DFT-PBEsol predicts that Cu2Al2S3Se (C2, No. 5) (remark: without LO-TO splitting) has an ω_max(Γ) of 431 cm^-1. When GeO2 (P42/mnm) is measured, the volume is 9.26 Å³/atom (diffraction). DFT-PBEsol predicts that alpha-cristobalite GeO2 (P41212) has a V/N of 14.0 Å³/atom. DFT-r2SCAN predicts that CoAgAl2 (P4/mmm, No. 123) (under biaxial strain of -1% in the (001) plane) has an average DOS within approximately ±0.2 eV of the Fermi level of 0.238 states/eV per atom, an avg. Fermi velocity vF of 8.188 10⁵ m/s, a spin polarisation of the electronic states near the Fermi level of 24.47 % and a maximum site-projected spin moment of 0.672 Bohr magnetons. PBE+rVV10L gives LiRh (P-6m2, No. 187) (remark: without LO-TO splitting) an ω_max(Γ) of 432 cm^-1.